Task: estimate the PBEsol result for CaYCuSe3 (Cmcm, orthorhombic).
Answer: lowest optical phonon at the zone centre (negative if imaginary) 48.61 cm⁻¹

Task: estimate the TPSS result for TiAu2 (I4/mmm, tetragonal).
Answer: computed band gap 0.00 eV

Q: What does PET-OMat-S (machine-learned potential) give for Ca2HfZrAs4 (P2/m, monoclinic)?
A: The formation energy is -1.15 eV/atom.

Q: What does r2SCAN give for BaRh2GaAs (I4mm, tetragonal) (-1% biaxial strain in the (100) plane) (remark: without LO-TO splitting)?
A: The highest zone-center phonon frequency is 266 cm-1.

Task: estimate the HISS+SOC result for SnGe3Pb8 (P3m1).
Answer: computed band gap 0.00 eV

Task: estimate the r2SCAN result for ScGaN2 (R-3m, rhombohedral) (+2% uniaxial strain along [0001], other dimensions held).
Answer: energy relative to the unstrained cell 5.591 meV/atom and uniaxial stress, positive in tension 8.735 GPa

Q: What does optB88-vdW give for NiCoS2 (P-4m2, tetragonal) (+0.5% uniaxial strain along [100])?
A: The net magnetic moment is 0.00 μB/atom.

Task: estimate the PBEsol result for ZrNi2Si2 (I4/mmm) (-0.75% uniaxial strain along [001]).
Answer: volume 13.4 Å³/atom
In experiments on unstrained ZrNi2Si2 (I4/mmm), the volume is 13.61 Å³/atom (diffraction).

Q: What does r2SCAN+SOC give for Y2BiO2 (I4/mmm, tetragonal)?
A: The density of states within about 0.2 eV of the Fermi level is 0.128 states/eV per atom.

Q: What does SCAN+rVV10 give for V2GaN (P63/mmc, hexagonal)?
A: The computed band gap is 0.00 eV.

Q: What does r2SCAN+D3(BJ)-ATM give for KYS2 (R-3m, rhombohedral) (remark: without LO-TO splitting)?
A: The highest zone-center phonon frequency is 278 cm-1.

Task: estimate the r2SCAN result for NaLuRuH6 (F-43m, cubic) (+2.25% shear strain between [110] and [001]).
Answer: static dielectric constant 12.4

Q: What does HSE06 give for CdS (cadmium sulfide) (P42/mnm, tetragonal) (-3.6% uniaxial strain along [110])?
A: The computed smallest direct gap is 1.907 eV.
Experiment gives unstrained CdS (greenockite, P63mc) a band gap of 2.4 eV.

Q: What does r2SCAN give for GaAl5P6 (Pmm2, orthorhombic)?
A: The bulk modulus is 91 GPa.

Task: estimate the HSE06 result for CaPtCu2 (R3m, rhombohedral) (on the lattice of CaNiCu2).
Answer: computed band gap 0.00 eV

Task: estimate the PBEsol+U result for CaCrO4 (calcium chromate) (I41/amd, tetragonal) (at 5 GPa).
Answer: computed band gap 2.36 eV

Q: What does optPBE-vdW give for 4H-zinc sulfide?
A: The computed smallest direct gap is 1.992 eV.
When it is measured, the band gap is 3.85 eV (4H).

Q: What does HSE06 give for MgCu2SnSe4 (I-4, tetragonal)?
A: The formation energy is -0.65 eV/atom.

Task: estimate the HSE06 result for In2Al2N3P (Pmm2, orthorhombic) (on the lattice of Ga2Al2N3P).
Answer: computed band gap 0.90 eV

Q: What does PBEsol give for Bi2O2Se (bismuth oxyselenide) (I4/mmm, tetragonal) (+1.5% uniaxial strain along [001]) (remark: without LO-TO splitting)?
A: The highest zone-center phonon frequency is 434 cm-1.

Task: estimate the r2SCAN+D3(BJ)+SOC result for Li2LuBiTe4 (P2/m, monoclinic).
Answer: formation energy -1.00 eV/atom

Task: estimate the HISS+SOC result for TaNO (C2/m).
Answer: computed smallest direct gap 4.258 eV
In experiments on TaNO (C2/m), the smallest direct gap is 2.59 eV (powder, optical).

Q: What does HSEsol give for Y6MoO12 (R-3, rhombohedral) (+1.5% uniaxial strain along [11-20])?
A: The computed smallest direct gap is 3.678 eV.

Q: What does r2SCAN give for PtCuAgSb (F-43m, cubic)?
A: The volume is 16.9 Å³/atom.